Computed values

selenium (C2/c, no. 15), +1% (001) biaxial strain / r2SCAN+D3(BJ) / cell volume per atom: 30 A^3/atom; vs measured: unstrained Se (P21/c): volume 30.13 Å³/atom (diffraction)
Zn$_2$SSe (Cm, no. 8), +1% uniaxial deformation along [100] / HSE06@PBE / calculated band gap: 2.7 eV
ScMn$_2$ (Fd$\bar{3}$m, no. 227) / HISS / calculated band gap: 0.0 eV
CsAlSe$_2$O$_8$ (P$\bar{3}$m1, no. 164), 8 GPa / DFT-HSE06 / calculated band gap: 5.4 eV
strontium pyrovanadate (Cmcm, no. 63) / DFT-r2SCAN / ΔE$_f$: -2.9 eV per atom
Ni$_7$Si (Fm$\bar{3}$m, no. 225), +1.2% uniaxial deformation along [111] / DFT-PBEsol / DOS within ~0.2 eV of E$_F$: 1.272 states/eV per atom / spin polarization near E$_F$: -63.77 % / largest local spin magnetic moment μ$_{spin}$: 0.600 μB / E$_{strain}$: 1.457 meV/atom / longitudinal stress in uniaxial tension (+) or compression (−): 4.035 GPa
Ba$_2$ScBiO$_6$ (R$\bar{3}$, no. 148) / DFT-HSE06 / density: 7.093 g/cm³ / average nearest-neighbor distance: 2.248 Å / a: 5.914 Å / c-axis length: 14.48 Å / ⟨d$_{NN}$⟩ (Ba site, 6-fold coordination): 2.929 Å
Y$_4$Zn$_4$AlPb (P4/m, no. 83) / DFT-HSE06 / calculated band gap: 0.0 eV
Sn$_5$Pb$_3$Si$_2$ (Imm2, no. 44), keeping the Sn$_5$Ge$_3$Si$_2$ lattice / DFT-r2SCAN / average nearest-neighbor distance: 2.592 Å / ⟨d$_{NN}$⟩ (Pb site, 4-fold coordination): 2.705 Å
layered perovskite Sr$_2$VO$_4$, -1.5% (001) biaxial strain / CHGNet 0.3.0 (machine-learned potential) / cell volume per atom: 14 A^3/atom; vs measured: unstrained Sr2VO4 (I4/mmm): volume 13.22 Å³/atom (diffraction)
C11b Cr$_2$Al, 4 GPa / DFT (LDA) / DOS within ~0.2 eV of E$_F$: 0.854 states/eV per atom / ⟨v$_F$⟩: 2.748 10⁵ m/s
CB$_4$Cl$_6$O (R3m, no. 160) / DD-RSH-CAM / calculated band gap: 7.7 eV
V$_2$TiMoS$_8$ (Pmm2, no. 25) / r2SCAN+D3(BJ) / DOS within ~0.4 eV of E$_F$: 0.376 states/eV per atom / spin polarization near E$_F$: 21.64 % / G$_H$: 30.45 GPa / E$_{VRH}$: 76.70 GPa / largest local spin magnetic moment μ$_{spin}$: 0.886 μB / isotropic Poisson ratio (VRH): 0.260
MoSn$_3$S$_6$Se$_2$ (C2/m, no. 12), 2 GPa / DFT-r2SCAN / a: 12.60 Å / length of lattice vector b: 7.404 Å / c-axis length: 7.228 Å / density: 4.830 g/cm³ / average nearest-neighbor distance: 2.510 Å / minimum first-shell distance around Sn: 2.576 Å
In$_2$Al$_5$Sb$_6$As (R3m, no. 160) / DFT-r2SCAN / cell volume per atom: 30 A^3/atom
trinickel tetraselenide (Fd$\bar{3}$m, no. 227) / PET-OMat-S (machine-learned potential) / cell volume per atom: 18 A^3/atom; vs measured: Ni3Se4 (C2/m): volume 16.79 Å³/atom (diffraction)